Simulation summary

* CuLiS2 in Pnnm, -3% biaxial strain in the (010) plane: PET-OMAD-S+D3(BJ) (machine-learned potential) volume 14.0 Å³ per atom
* Au6Cs4S5 in P31m, at 0.5 GPa: r²SCAN volume 32.3 Å³ per atom; vs experiment: Au6Cs4S5 (P31m) at ambient pressure: volume 32.04 Å³/atom (diffraction)
* AgAl5MoW in P4/mmm, +3.6% biaxial strain in the (100) plane: EAM (force field) volume 17.4 Å³ per atom
* GaN2Sc in R-3m, -0.5% biaxial strain in the (0001) plane: PBEsol volume 10.2 Å³ per atom